Computed values

MgCo6AsP3 [P-6m2] was studied in HSE12, where its DOS within ~0.4 eV of EF equals 0.275 states/eV per atom. Within HSE06+D3(BJ), Te substituting for S (site 1 of 6) in BiAs3S6 [P21/m] (1 in 24) is found to have a theoretical largest eigenvalue gap in the neighborhood of the Fermi level of 1.359 eV and a theoretical energy gap between occupied and unoccupied states of 1.359 eV. Within PBEsol, a (110)-oriented surface of tetragonal In3Sr4Zn [P4/mmm] (d_slab = 5.6 Å) (remark: doubtful) is found to have a DOS within ~0.2 eV of EF of 0.825 states/eV per atom. A N-for-Se substitution (NSe) (site 4 of 4) in monoclinic Pb5Se7Sn2 [C2/m] (1 in every 14 substituted) was studied in HSE06, where its substitution energy E_sub equals 4.0 eV. Within vdW-DF-cx, a sheet of ZrSe2 [R-3m] (4 layers) is found to have an electron affinity (EA) of 5.3 eV. In the lab, ZrSe2 (P-3m1) shows an electron affinity of 5.02 eV ((001) face, photoemission threshold minus known band gap). A (101)-oriented surface of tetragonal AgAl6 [I4/mmm] (d_slab = 8.6 Å) was studied in LDA (remark: doubtful: it includes the strain energy of another functional's geometry), where its surface energy σ equals 1.2 J m⁻². Within MS2, the (110) surface of Ag2ClBr [I-42d] (8.5 Å film) (remark: doubtful: it includes the strain energy of another functional's geometry) is found to have a surface energy σ of 0.0 J m⁻². Within r2SCAN, trigonal N4Nb2WZr [P3m1] is found to have a DOS within ~0.2 eV of EF of 0.385 states/eV per atom. Within LDA, triclinic Al2Cu2Te6Zn [P1] (remark: doubtful: it includes the strain energy of another functional's geometry) is found to have a ΔEf of -0.1 eV per atom. A (100)-oriented surface of tetragonal C4MoNb2Ti [I-4m2] (d_slab = 8.8 Å) was studied in PET-MAD-S 1.6 (machine-learned potential), where its surface energy σ equals 1.4 J m⁻². Within r2SCAN, orthorhombic Ge2SnZr5 [Fmmm] is found to have a cell parameter a of 10.20 Å, a lattice parameter b of 10.20 Å and a lattice parameter c of 12.77 Å. Within PBEsol, the (110) surface of HfZr4N [P-1] (7.4 Å film) is found to have a surface energy σ of 1.9 J m⁻².